Simulation summary

- monoclinic W2Hf2N5(010) surface (C2/m, monoclinic), thickness t = 4.3 Å: rev-vdW-DF2 work function 3.20 eV
- YbSi (Cmcm): r2SCAN unit-cell parameter a 4.492 Å, unit-cell parameter b 10.54 Å, c 3.870 Å; vs observed: a = 4.19, c = 3.77 Å (on the paper's own axes)
- rhombohedral Nb2LiNaO6 (R3, rhombohedral), substitutional W impurity at the Nb site (3-fold site), 1 out of 8: HSE06@PBE theoretical maximum bandgap in the neighbourhood of the Fermi energy 4.395 eV, theoretical occupied-unoccupied gap 1.353 eV, total magnetic moment per cell 1 Bohr magnetons, largest on-site spin moment 0.506 Bohr magnetons
- InSbSe3 (R3m), sheet, 1 layer: PBE+D4 theoretical Eg 0.78 eV; vs observed: bulk InSbSe3 (Pnma): band gap 0.92 eV (optical measurement)
- rhombohedral BiSbSe3 (R3m, rhombohedral), atomically thin sheet, 1L: HSEsol theoretical Eg 1.16 eV
- orthorhombic Al3Ga2P3As2(100) surface (Imm2, orthorhombic), thickness t = 7.9 Å: PBE0@PBE theoretical Eg 2.63 eV
- B27 FeB(001) surface, thickness t = 8.0 Å: PBE average nearest-neighbor distance 1.918 Å, distance between the top and bottom atomic planes of the slab 7.010 Å, shortest interatomic distance d_min 1.664 Å
- Fe3CoB2 (Fmm2), (110) surface, 3.6 Å film: LDA work function 4.32 eV